First-principles data

1. HfZnN2 (I41/amd): DD-RSH-CAM calculated minimum vertical band gap 2.794 eV
2. Ba4As2HBr (R-3m), ε_biax = +1.5% in the (0001) plane: DSH calculated minimum vertical band gap 2.615 eV
3. ordered Mg0.5Zn0.5O (P-6m2), ε_biax = +3% in the (10-10) plane: TPSS calculated minimum vertical band gap 1.853 eV; vs experiment: Mg0.5Zn0.5O (alloy, P63mc): band gap 4.5 eV (film)
4. CuNa2AsS4 (I-42m), lattice fixed to that of Na2CuSbS4: evGW0@r2SCAN calculated minimum vertical band gap 1.970 eV